BLYP+D3(BJ) predicts that triclinic InGa6P7 (space group P1, No. 1) has a calculated maximum bandgap in the neighbourhood of the Fermi energy of 1.645 eV and a calculated HOMO-LUMO gap of 1.645 eV.
HSE06 predicts that the (010) surface plane of orthorhombic SrYAgSTe2 (space group Cmcm, No. 63) (7.1 Å film) has a surface energy of 0.5 J/m^2.
r2SCAN+rVV10 gives tetragonal Sc4RhAg3 (space group P4/mmm, No. 123) a near-Fermi-level density of states (DOS, window half-width ≈ 0.4 eV) of 0.749 states/eV per atom.
PBE0 predicts that AgH2SO5 (space group P-1) (remark: doubtful: the cells may be in different spin or electronic states, so their differences needn't come from the stated change) has a calculated maximum bandgap in the neighbourhood of the Fermi energy of 4.705 eV.
PBEsol predicts that a Pd atom occupying a Pt lattice site (4-fold site) in orthorhombic Ca2TiPt3Si4 (space group C222, No. 21) (1 in 9) has an energy of substitution of 0.6 eV.
r²SCAN predicts that neutral antisite Pt on the Mg sublattice in tetragonal MgPt2In (space group I4/mmm, No. 139) (32-atom cell, from the pure elements) has a formation energy E_f of 1.0 eV.
LDA gives Be substituting for Ni in NiSi2 (space group Fm-3m) (1 in 8) (remark: doubtful: it includes the strain energy of another functional's geometry) an energy of substitution of 2.2 eV.
PBEsol predicts that the (100) surface of GdIr2Si2 (space group I4/mmm) (6.1 Å film) (remark: not the ground state) has a surface energy of 2.3 J/m^2.
LDA gives CaLaCd2 (space group Fm-3m) a near-Fermi-level density of states (DOS, window half-width ≈ 0.4 eV) of 0.672 states/eV per atom.
PBEsol gives tetragonal V3Fe (space group P4/mmm, No. 123) an a of 4.077 angstrom, a lattice parameter c of 2.879 angstrom, a density of 7.239 g cm⁻³, a mean nearest-neighbour distance of 2.496 angstrom and a mean nearest-neighbour (NN) distance of vanadium for a coordination number of 8 of 2.496 angstrom.
HSE06 predicts that a neutral missing C atom (site 2 of 3) in trigonal HfTa5C6 (space group P-3m1, No. 164) (48-atom cell) has a near-Fermi-level density of states (DOS, window half-width ≈ 0.4 eV) of 0.253 states/eV per atom.
HISS gives the (100) surface of Y2InSn2 (space group P4/mbm) (7.7 Å film) (remark: doubtful: it includes the strain energy of another functional's geometry) a surface energy of 0.8 J/m^2.
HSE06+D3 predicts that rhombohedral Sb2SSe2 (space group R3m, No. 160) has a calculated direct band gap of 0.798 eV and a hole effective mass (harmonic mean over directions) of 1.343 mₑ. As measured, Sb2SSe2 (alloy, Pnma) has a band gap of 1.25 eV (nanostructure, optical absorption).
optPBE-vdW gives Sn substituting for Hf (13-fold site) in Hf5Te4 (space group I4/m) (1 in 15) a near-Fermi-level density of states (DOS, window half-width ≈ 0.4 eV) of 0.558 states/eV per atom.
HSE03 predicts that a (0001) slab of MnIr2Al4 (about 13 Å thick (on the ordered crystal's own axes), with Sn for the outermost Al) has a near-Fermi-level density of states (DOS, window half-width ≈ 0.2 eV) of 0.353 states/eV per atom, a spin polarization ratio near the Fermi energy of -7.96 % and a largest single-site spin moment (m_max) of 3.922 Bohr magnetons.
HSE06 predicts that the (10-10) surface plane of hexagonal Ti2Co3Si (space group P63/mmc, No. 194) (4.1 Å film) (remark: doubtful: it includes the strain energy of another functional's geometry) has a surface energy of 2.8 J/m^2.
r2SCAN+SOC gives a neutral missing Nb atom (site 5 of 6) in triclinic Nb3Se5 (space group P1, No. 1) (48-atom cell, Nb-rich) (remark: doubtful: it includes the strain energy of another functional's geometry) a formation energy E_f of 3.8 eV.
r²SCAN gives orthorhombic TaNi2Au (space group Fmmm, No. 69) a near-Fermi-level density of states (DOS, window half-width ≈ 0.4 eV) of 0.752 states/eV per atom, an isotropic shear modulus μ (Hill approximation) of 53.29 GPa, an E_VRH of 148.3 GPa, a Poisson's ratio (Hill) of 0.391, a speed of sound (longitudinal, polycrystalline) of 4.464 km/s and a polycrystalline transverse sound velocity of 1.886 km/s.
PET-OMAD-S (machine-learned potential) gives the (001) surface plane of orthorhombic KAs (space group P212121, No. 19) (17.3 Å film) a surface energy of 0.2 J/m^2.
N12 predicts that a neutral missing Pd atom (site 2 of 5) in tetragonal Pd12Ag3Cu (space group P4/mmm, No. 123) (32-atom cell) has a near-Fermi-level density of states (DOS, window half-width ≈ 0.4 eV) of 1.002 states/eV per atom.
r²SCAN predicts that a neutral missing Sc atom (8-fold site) in rhombohedral Sc4AgCu2Al (space group R-3m, No. 166) (32-atom cell, from the pure elements) has a formation energy E_f of 2.2 eV.
r²SCAN gives the (100) surface plane of tetragonal V2RhGa (space group I4/mmm, No. 139) (4.1 Å film) a mean nearest-neighbour distance of 2.456 angstrom, a slab thickness between the outermost nuclei of 2.779 angstrom and a minimum nearest-neighbour distance of 2.350 angstrom.
r2SCAN+rVV10 gives PbAl2TiO6 (space group C2/c) an average volume per atom of 13 A^3/atom.
PBEsol predicts that a Sn atom occupying an As lattice site (site 1 of 4) in trigonal ordered In2.5Al0.5NAs2 (space group P3m1, No. 156) (1 in 12) has an energy of substitution of 1.3 eV.
vdW-DF3-opt2 gives the (100) surface plane of tetragonal SrPdAgSi2 (space group I-4m2, No. 119) (6.5 Å film) an E_vac − EF of 4.1 eV.
MACE-MPA-0 (machine-learned potential) gives neutral antisite Cr on the Rh sublattice (site 2 of 2) in hexagonal CrMnRh6 (space group P-6m2, No. 187) (24-atom cell, from the pure elements) a formation energy E_f of 0.1 eV.
PBEsol gives the (100) surface plane of tetragonal In4GeS3 (space group I4/mmm, No. 139) (5.6 Å film) (remark: doubtful) a near-Fermi-level density of states (DOS, window half-width ≈ 0.2 eV) of 0.252 states/eV per atom.
PBEsol+SOC gives the (11-20) surface plane of hexagonal RuCo3 (space group P-6m2, No. 187) (3.8 Å film) a near-Fermi-level density of states (DOS, window half-width ≈ 0.2 eV) of 1.309 states/eV per atom, a largest single-site spin moment (m_max) of 1.830 Bohr magnetons and a maximum absolute m_orb over all atomic sites of 0.101 Bohr magnetons.
r2SCAN+rVV10 predicts that NbMoSe3Te (space group P-3m1) has an a of 3.437 angstrom and a lattice parameter c of 26.63 angstrom.
r2SCAN+D3(BJ)-ATM gives YInSe3 (space group P3m1) a calculated maximum bandgap in the neighbourhood of the Fermi energy of 1.033 eV and a calculated HOMO-LUMO gap of 1.033 eV.
PBEsol gives a (10-11) slab of IrPd2Sn4 (about 11 Å thick (on the ordered crystal's own axes), with Ga for the outermost Sn) an E_vac − EF of 4.4 eV.
LDA+U gives a (100) slab of LaRhPdP2 (about 8 Å thick (on the ordered crystal's own axes), with Y for the outermost La) a near-Fermi-level density of states (DOS, window half-width ≈ 0.2 eV) of 0.621 states/eV per atom.